First-principles data

We ran DFT-PBE on rhombohedral RbYO₂ [R-3m] and found that its D_calc is 4.91 g cm⁻³, its energy relative to the most stable decomposition products is -80 meV per atom and its cohesion energy is 5.49 eV atom⁻¹. In experiments on LaNi2 (Fd-3m), the volume is 16.56 Å³/atom (diffraction). When hexagonal LaNi₂ [P6/mmm] is calculated with DFT-PBE, the volume per atom is 19.4 Å³ per atom. We ran DFT-r2SCAN on the (101) alpha-MoSi₂ surface [I4/mmm] and found that its surface energy is 2.34 J/m^2. In the lab, MnO2 (pyrolusite, P42/mnm) shows a formation enthalpy of -520.9 kJ/mol (298 K). We ran r2SCAN+U on orthorhombic MnO₂ [Cmmm] and found that its formation enthalpy is -1.73 eV atom⁻¹. As measured, TiBe12 (I4/mmm) has a density of 2.26 g/cm³ (X-ray density). When TiBe12 [I4/mmm] is calculated with r2SCAN+rVV10, the D_calc is 2.33 g cm⁻³, the energy relative to the most stable decomposition products is -2 meV per atom, the cohesion energy is 4.12 eV atom⁻¹ and the density of states at the Fermi level is 0.22 per eV per atom. We ran DFT-r2SCAN on rhombohedral Ge₂O₃ [R-3] and found that its formation enthalpy is -1.56 eV atom⁻¹. When hexagonal LiLaTl [P-62m] is calculated with DFT-r2SCAN, the formation enthalpy is -0.41 eV atom⁻¹. We ran DFT-r2SCAN on Ce2Ni3Zn14 [R-3m] and found that its formation enthalpy is -0.32 eV atom⁻¹. When orthorhombic CeCuSi₂ [Cmcm] is calculated with DFT-r2SCAN, the volume per atom is 18.0 Å³ per atom. We ran DFT-PBE on hexagonal LuIrSn [P-62m] and found that its formation enthalpy is -0.79 eV atom⁻¹. We ran DFT-PBE on trigonal Lu₂O₂S [P-3m1] and found that its formation enthalpy is -3.11 eV atom⁻¹. We ran DFT-PBE on cubic Nb₇Sn [Im-3m] and found that its D_calc is 8.63 g cm⁻³, its energy relative to the most stable decomposition products is 19 meV per atom, its cohesion energy is 6.58 eV atom⁻¹ and its density of states at the Fermi level is 0.75 per eV per atom. We ran DFT-r2SCAN on Gd6PdAl2 [Immm] and found that its maximum local magnetic moment is 7.40 μ_B, its saturation magnetisation μ_0M_s is 0.00 T, its modulus of the electron spin polarization P(E_F) is 0.0 % and its FM stabilisation energy against the most favourable competing order is -21 meV per magnetic atom. We ran DFT-r2SCAN on orthorhombic Ti₃GaB₂ [Pmmm] and found that its D_calc is 5.31 g cm⁻³, its energy relative to the most stable decomposition products is 57 meV per atom, its cohesion energy is 5.62 eV atom⁻¹ and its density of states at the Fermi level is 0.36 per eV per atom. When cubic LiMgPtSn [F-43m] is calculated with DFT-PBE, the magnetization M is 0.00 μ_B/atom. When trigonal ordered Cs₀.₅K₀.₅AgTe [P-3m1] is calculated with r2SCAN+rVV10, the magnetization M is 0.00 μ_B/atom.